| formula | space group | system | method | remark | result | measured |
|---|---|---|---|---|---|---|
| In₅GaP₄As₂ | P1, #1 | - | PET-OMAD-S+D3(BJ) (machine-learned potential) | - | bulk modulus B 68 GPa | - |
| ZrCuSn | P6̄m2, #187 | - | DFT-r2SCAN | - | crystallographic density D_x 8.045 g/cm3; ⟨d_NN⟩ 2.702 angstrom; lattice parameter a 4.415 angstrom; cell parameter along the c axis 6.689 angstrom; average Sn-site bond length (3 nearest neighbors) 2.582 angstrom | - |
| delta′-NbN | P6₃/mmc, #194 | at 10 GPa | DFT (LDA) | - | atomic volume 10.0 Å^3/atom | NbN (P63/mmc) at ambient pressure: volume = 10.55 Å³/atom (diffraction) |
| Au₂AgZn | P4/mmm, #123 | at 9 GPa | BLYP | doubtful: it relaxed to a cell whose proportions differ from the given one's by over 8% | N(E) within ~0.2 eV of E_F 0.271 states/eV per atom; mean carrier speed at the Fermi energy 11.48 10⁵ m/s | - |